Computed values

Q: What does PET-OMat-S (machine-learned potential) give for Al on the Si site (Al_Si) (site 3 of 4) in triclinic SiGe in No. 1 (substitution level 1/16)?
A: The substitution energy is 0.55 eV.

Q: What does HSEsol give for the (001) surface of diamond-cubic Ge in Fd-3m (8.6 Å film, hydrogen-capped)?
A: The calculated smallest direct gap is 1.787 eV.

Q: What does GGA-PBE give for the (100) surface of tetragonal Mg-In compound MgIn3 in No. 139 (6.9-Å-thick slab)?
A: The work function is 3.98 eV.

Task: estimate the GGA-PBE result for a neutral Se-on-Te antisite in a sheet of Ga2TeSe (36-atom cell, from the pure elements).
Answer: defect formation energy -0.57 eV

Q: What does GGA-PBEsol give for a sheet of MoW2Te6?
A: The mean distance to the nearest neighbour is 2.703 Å, the height between the outermost atoms is 3.615 Å, the lattice constant a is 6.039 Å, the mean distance from Mo to its 6 nearest neighbours is 2.701 Å and the mean distance from W to its 6 nearest neighbours is 2.708 Å.

Q: What does PBE+rVV10L give for the (110) surface of CsCl-type cesium iodide (13.2-Å-thick slab)?
A: The calculated smallest direct gap is 3.255 eV.
When bulk CsI (Pm-3m) is measured, the band gap is 6.2 eV.

Task: estimate the GGA-PBEsol result for Ba2Mg in I4/mcm.
Answer: volume 47.5 Å³/atom

Q: What does GGA-PBEsol give for Ta2WMoAl12 in Pmmm?
A: The lattice constant a is 3.819 Å, the lattice constant b is 7.632 Å, the lattice constant c is 8.385 Å, the density is 6.561 g/cm³, the mean distance to the nearest neighbour is 2.699 Å and the mean distance from Ta to its 12 nearest neighbours is 2.803 Å.

Task: estimate the PET-MAD-S 1.6 (machine-learned potential) result for the (010) surface of orthorhombic palladium phosphide (Pd3P) in No. 62 (11.1-Å-thick slab).
Answer: surface energy 1.45 J/m2

Task: estimate the PBE0@PBE result for a two-dimensional crystal of rhombohedral tin zinc selenide (SnZnSe2) in No. 160 (thickness 1 layer).
Answer: calculated band gap 2.78 eV

Q: What does rev-vdW-DF2 give for a two-dimensional crystal of graphite (carbon) in No. 194 (thickness 1 layer)?
A: The work function is 4.40 eV.
In experiments on C (graphene, P63/mmc), the work function is 4.5 eV (monolayer, UPS).

Task: estimate the PET-OMAD-S (machine-learned potential) result for a neutral Ca vacancy in a sheet of Ca2CuO2Br2 (28-atom cell, from the pure elements).
Answer: defect formation energy 6.15 eV